Simulation summary

Compound & Symmetry & Case & Functional & Remark & Result & lab value \\
\hline
SrMgZn2Si2 & P-3m1 & (11-20) surface, 8.4 Å film & HSE & doubtful & theoretical Eg (direct) 0.892 eV & - \\
monoclinic Ni₄Hf₈AsP₃ & Cm & - & r²SCAN & - & avg. distance from P to its 2 NNs 2.293 Å; avg. distance from As to its 2 NNs 2.369 Å & - \\
GeSi6 & I41/amd & As substituting for Si (site 2 of 3), 8.33% As & HSE & - & theoretical largest gap near EF 0.526 eV; theoretical E_LUMO − E_HOMO 0.000 eV & - \\
La7Zr & Fm-3m & Ca substituting for La (next to 12 La), 1 in 28 & HSE & doubtful & ΔE_sub 0.43 eV & - \\
La2NiGa6 & Fm-3m & (111) surface, 20.4 Å film & HSE & - & near-Fermi-level density of states (DOS, window half-width ≈ 0.2 eV) 0.307 states/eV per atom & - \\
Sn2PbCd2S5 & C2/m & - & GGA-PBEsol & - & E_form -0.49 eV per atom & - \\
Ga5Al3PAs7 & P1 & Bi substituting for As (site 6 of 7), 1 in 14 & DFT-LDA & doubtful: it includes the strain energy of another functional's geometry & ΔE_sub 1.39 eV & - \\
tetragonal Al₂GaV₅ & I4/mmm & - & r2SCAN+SOC & doubtful: it includes the strain energy of another functional's geometry & E_form -0.23 eV per atom & - \\
monoclinic La₄H₈BrCl₃ & Pm & - & vdW-DF-cx & doubtful: it includes the strain energy of another functional's geometry & E_form -1.37 eV per atom & - \\
Na3CoO2 & P42/mnm & - & DFT-LDA & doubtful: it includes the strain energy of another functional's geometry & E_form -1.16 eV per atom & - \\
monoclinic Al₅Ga₂N₇ & C2/m & O(N) center (next to 4 Al and 2 Ga), 1/21 substitution & r²SCAN & - & lattice parameter along the a axis 9.202 Å; lattice parameter b 4.088 Å; c 6.532 Å; mean dopant–neighbour distance over the 6 closest atoms 2.130 Å; per-atom volume change ΔV/V0 1.393 % & - \\
rhombohedral copper indium sulfide & R3m & - & r²SCAN & - & lattice parameter along the a axis 3.918 Å; c 19.16 Å; crystallographic density Dx 4.740 g cm⁻³; nearest-neighbor distance averaged over all atoms 2.351 Å; smallest interatomic separation 2.303 Å & CuInS2 (chalcopyrite, I-42d): density = 4.71 g/cm³ \\
Zr3Au & P4/mmm & (110) surface, 9.0 Å film & HSE & doubtful: it includes the strain energy of another functional's geometry & surface energy γ 1.70 J m-2 & - \\
Co3PdNi2 & P-6m2 & - & HSE & - & near-Fermi-level density of states (DOS, window half-width ≈ 0.2 eV) 0.449 states/eV per atom; spin polarization P close to the Fermi level -52.57 %; largest single-site spin moment (m_max) 2.178 μB & - \\
rhombohedral PbTi₂N & R3̄m & - & HSE & - & near-Fermi-level density of states (DOS, window half-width ≈ 0.4 eV) 0.446 states/eV per atom & - \\
Ti3MoC4 & I4/mmm & - & PET-OMat-S (machine-learned potential) & without LO-TO splitting & highest phonon wavenumber at q = 0 (without LO–TO splitting) 632 1/cm & - \\
(100)-oriented tetragonal tin monosulfide surface & I4/m & film thickness 16.6 Å & HSE & - & valence band maximum below the vacuum level 5.52 eV & SnS (orthorhombic (GeS-type, Pnma)): ionisation energy = 4.87 eV ((100) face, XPS secondary cut-off) \\
stannite Cu2ZnGeS4 & I-42m & W substituting for Ge, 1 in 4 & r²SCAN & doubtful: differences from other cells or methods may come from unequal k-meshes, smearings or other settings & largest single-site spin moment (m_max) 1.095 μB & - \\
(001)-oriented orthorhombic Al₂NiTi surface & Cmcm & film thickness 15.6 Å & GGA-PBEsol & - & theoretical energy gap 0.00 eV & - \\
CaIrO3-type magnesium metagermanate & - & Nb(Mg) center, 1/6 substitution & SevenNet-0 (machine-learned potential) & - & ΔE_sub 3.31 eV & - \\
Pd2CuAl & I4/mmm & Fe substituting for Pd, 10% Fe & GGA-PBEsol & - & near-Fermi-level density of states (DOS, window half-width ≈ 0.4 eV) 0.382 states/eV per atom; spin polarization P close to the Fermi level -29.74 %; M_tot per cell 2.144 μB; largest single-site spin moment (m_max) 2.300 μB & - \\
TiMnFeCo & F-43m & - & OFR2 & doubtful & near-Fermi-level density of states (DOS, window half-width ≈ 0.2 eV) 0.603 states/eV per atom; mean magnitude of the group velocity on the Fermi surface 1.881 10⁵ m/s; spin polarization P close to the Fermi level 52.60 %; largest single-site spin moment (m_max) 2.837 μB & - \\
trigonal Sn₃Ge₂Si₇ & P3m1 & C(Si) center (site 7 of 7), 1/21 substitution & GGA-PBEsol & - & theoretical E_LUMO − E_HOMO 0.088 eV & - \\
rhombohedral VTi₂Hf₂N₅ & R3̄m & Vac(V)⁰ center, 40-atom simulation cell & r²SCAN & - & near-Fermi-level density of states (DOS, window half-width ≈ 0.4 eV) 0.414 states/eV per atom & - \\
cubic ordered Hf₀.₅Zr₀.₅Ni₂ & F4̄3m & Hf(Zr)⁰ center, 24-atom cell, chemical potentials of the pure elements & r²SCAN & - & defect formation energy -0.21 eV & - \\
(110)-oriented tetragonal Mn₃CrV₄ surface & P4/mmm & film thickness 6.0 Å & r²SCAN & doubtful & total magnetic moment per atom 0.41 μB per atom & - \\
MgTeMoO6 & P21212 & - & r²SCAN & doubtful & reciprocal of the direction-averaged inverse hole effective mass 3.418 m₀ & - \\
tetragonal Al₄PtIr₃ & P4/mmm & V(Al)⁰ center (13-fold site), 32-atom cell, chemical potentials of the pure elements & BEEF-vdW & - & defect formation energy 2.18 eV & - \\
3R-silver aluminate & - & B(Al) center, 1/7 substitution & r²SCAN & doubtful: a label or description may not fit the structure that was computed & mean dopant–neighbour distance over the 6 closest atoms 1.866 Å & - \\
triclinic Ga₂MnS₂Se₂ & P1 & V(Se)⁰ center (site 1 of 2), 35-atom cell, chemical potentials of the pure elements & r²SCAN & - & defect formation energy 2.84 eV & - \\
tetragonal TaTiMg & P4/nmm & - & MS0 & - & near-Fermi-level density of states (DOS, window half-width ≈ 0.2 eV) 0.858 states/eV per atom & - \\
(101)-oriented tetragonal Au₃Y₂Ca surface & P4/mmm & film thickness 10.1 Å & GGA-PBEsol & - & surface energy γ 1.24 J m-2 & - \\